TaO2(OCN) [P21] | rev-vdW-DF2 | computed VBM–CBM gap: 2.5 eV
Mg2GaTe2I3 [#156] | HSE06 | computed VBM–CBM gap: 1.4 eV
RaSn(BO3)2 [#148] | DD-r²SCANH with spin-orbit coupling | computed VBM–CBM gap: 7.5 eV
LiSi2N3 [Cmc21] | evGW0 | computed VBM–CBM gap: 7.6 eV; vs measured: band gap = 6.4 eV (powder)
AcGaO [#63] | r²SCAN+rVV10 | computed VBM–CBM gap: 0.0 eV
VH2BO5 [#1] | r²SCAN | computed VBM–CBM gap: 2.6 eV
sodium hexachloropalladate(IV) (Na2PdCl6) [#148] | DD-RSH-CAM with spin-orbit coupling | computed VBM–CBM gap: 3.6 eV
potassium hexahydridoplatinate (K2PtH6) [#225] | r²SCAN+rVV10 | computed VBM–CBM gap: 4.2 eV